DFT results

1. SiGe (Fm-3m): PET-OMAD-S (machine-learned potential) mean atomic volume 17.3 Å3/atom
2. TaMoS4 (C2/m, no. 12), 2D sheet, 1 layer: PBE+D3(BJ) ⟨d_NN⟩ 2.427 Å, vertical distance between the top and bottom atoms 3.135 Å, a 3.247 Å, unit-cell parameter b 5.628 Å
3. Cd3Hg2SeTe4 (I-4m2, no. 119): PET-OMAD-S+D3(BJ) (machine-learned potential) arithmetic mean of the Voigt and Reuss shear moduli 10.80 GPa, isotropic Young's modulus in the Voigt–Reuss–Hill (VRH) scheme 30.13 GPa, elastic modulus C11 67.13 GPa, elastic modulus C12 31.98 GPa, elastic modulus C13 43.73 GPa, elastic modulus C33 54.34 GPa
4. MoO3-II (P21/m), sheet, 1 layer: HSE06@PBE computed bandgap 3.24 eV [experiment: bulk MoO3 (orthorhombic alpha-MoO3, Pnma): band gap = 3.2 eV]